MACE-MPA-0 (machine-learned potential) gives the (110) surface of TaNbC2 (P4/mmm) (4.4 Å film) a surface energy of 1.86 J/m². GGA-PBEsol gives a (1 1 0)-oriented surface of GaAs (gallium(III) arsenide) (16.3 Å thick film) (remark: doubtful: it includes the strain energy of another functional's geometry) a surface energy of 0.73 J/m². Measurements on it find a surface energy of 0.86 J/m² (zinc-blende, (110) face). GGA-PBEsol gives a (1 0 0)-oriented monoclinic VHfO4 surface (P21) (14.4 Å thick film) a magnetic moment of 0.17 μB per atom. r2SCAN meta-GGA predicts that orthorhombic Cd3Se2S (Cmc21) has a volume of 27.7 Å³ per atom. HSE06 hybrid DFT gives C substituting for N (next to 5 Sc and 1 Y) in YSc2N3 (I4/mmm) (1 in 15) (remark: doubtful: the run may have ended in a false, metastable or unconverged electronic or spin state) a calculated widest gap near the Fermi level of 0.543 eV, a calculated gap between filled and empty levels of 0.000 eV, a net spin moment of the cell of 0.250 μB and a largest spin moment on one atom of 0.092 μB. PW91 predicts that NbPO5 (P4/nmm) has an electron effective mass of 1.63 electron masses. HSEsol predicts that an isolated sheet of orthorhombic ordered W0.5Mo0.5S2 (Pmmn) (1 layer thick) has a calculated band gap of 2.39 eV. As measured, W0.5Mo0.5S2 (alloy, P63/mmc) has an optical gap of 1.87 eV (1 layer, reflectance contrast at room temperature). DFT-LDA predicts that a film, in (001) orientation, of W2V (parent-cubic {110} orientation, with a thickness of about 13 Å) has a density of states within about 0.2 eV of the Fermi level of 0.711 states/eV per atom. PET-MAD-S 1.6 (machine-learned potential) predicts that monoclinic Si5C3Ge2 (C2) has a formation energy of 0.14 eV per atom. DFT-LDA predicts that tetragonal Pt3W (I4/mmm) (remark: doubtful: it includes the strain energy of another functional's geometry) has a formation energy of -0.24 eV per atom. DFT-LDA gives the (001) surface of Ni3Al4 (C2/m) (18.6 Å film) (remark: doubtful: it includes the strain energy of another functional's geometry) a surface energy of 2.42 J/m². PBE+D3(BJ) gives a neutral missing W atom in trigonal MoWSe3Te (P3m1) (calculated in a cell of 24 atoms) (remark: doubtful: the moment doesn't fit the electron count, so bands are partly filled on this k-mesh) a net spin moment of the cell of 1.695 μB and a largest spin moment on one atom of 0.232 μB. GGA-PBEsol predicts that the (11-20) surface of SnSiGe2 (P3m1) (6.2 Å film, hydrogen-capped) has an ionization energy of 5.00 eV. r2SCAN meta-GGA gives a (1 1 0)-oriented cubic PbAg surface (Pm-3m) (10.4 Å thick film) a density of states within about 0.2 eV of the Fermi level of 0.512 states/eV per atom. r2SCAN+rVV10 gives hexagonal Sn5Ba (P6/mmm) (remark: doubtful: it includes the strain energy of another functional's geometry) a formation energy of -0.33 eV per atom. PBE+D3(BJ) gives MoSeTe (Cm) a volume of 21.9 Å³ per atom. GGA-PBE predicts that a neutral missing Sc atom (site 2 of 4) in monoclinic ordered Sc0.75In0.25N (C2/m) (relative to the pure elements, supercell of 32 atoms) has a formation energy of 8.89 eV. optB88-vdW predicts that trigonal ordered InP0.5As0.5 (P3m1) has a volume of 28.4 Å³ per atom. HSE06 hybrid DFT predicts that hexagonal GdCl3 (gadolinium(III) chloride) (P63/m) has a largest spin moment on one atom of 6.862 μB. DFT-LDA gives tetragonal PbSc3C (P4/mmm) ((001) biaxial strain ε∥ = -1.5%, ordered-cell indexing) a density of states within about 0.4 eV of the Fermi level of 0.454 states/eV per atom. PET-OMat-S+D3(BJ) (machine-learned potential) gives a Mg-on-Zn substitution in trigonal Zn2CaAs2 (P-3m1) (substitution level 1/12) a substitution energy of -0.73 eV. SCAN predicts that Sb substituting for Si in Ge3Si3N8 (P-6) (1 in 6) (remark: doubtful: it includes the strain energy of another functional's geometry) has a substitution energy of 6.76 eV. PET-OMAD-S (machine-learned potential) gives rhombohedral InAlAsBi (R3m) (remark: without LO-TO splitting) a highest zone-center phonon of 330 cm⁻¹. rev-vdW-DF2 predicts that a Nb-on-Mo substitution in trigonal MoWSeTe3 (P3m1) (substitution level 1/4) has a lattice constant a of 3.503 Å, a lattice constant c of 13.66 Å, a mean distance from the doped site to its 6 nearest neighbours of 2.684 Å and a change in volume per atom of 0.341 %.